PBE gives CrNa₆As₄ (P6₃mc, no. 186) a formation energy per atom of -0.35 eV per atom. When HfN (Fm-3m) is measured, the formation enthalpy is -373.6 kJ/mol (298 K, Kubaschewski thermochemical tables). PBEsol predicts that hafnium nitride (P6₃/mmc, no. 194) (remark: doubtful: it includes the strain energy of another functional's geometry) has a formation energy per atom of -2.14 eV per atom. LDA predicts that ZrHfS₃O (Amm2, no. 38) (remark: doubtful: it includes the strain energy of another functional's geometry) has a formation energy per atom of -2.09 eV per atom. r2SCAN+rVV10 predicts that NbRuMn₂O₆ (R3, no. 146) (remark: not the ground state; doubtful: it includes the strain energy of another functional's geometry) has a formation energy per atom of -2.02 eV per atom. MACE-MPA-0+D3(BJ) (machine-learned potential) predicts that SnMg₂GeO₆ (R3, no. 146) has a formation energy per atom of -2.32 eV per atom. PBE predicts that Ta₂Ag₂P₃Cl₃ (Amm2, no. 38) has a formation energy per atom of -0.35 eV per atom. LDA predicts that Ni₃FeAg₂O₈ (R-3m, no. 166) has a formation energy per atom of -1.03 eV per atom. PBE gives GeTiO3 (Amm2) a formation energy per atom of -2.20 eV per atom. SevenNet-0 (machine-learned potential) predicts that Ni₂Pt₃Mn₃ (P4mm, no. 99) (remark: not the ground state) has a formation energy per atom of -0.11 eV per atom. optB88-vdW gives NiCu₂Co (Cm, no. 8) a formation energy per atom of 0.09 eV per atom. PBEsol predicts that HgMnTe2 (Pmmm) has a formation energy per atom of 0.05 eV per atom. r2SCAN+D4 predicts that Cu₂Ba₄O₃S₃ (Cm, no. 8) has a formation energy per atom of -1.88 eV per atom.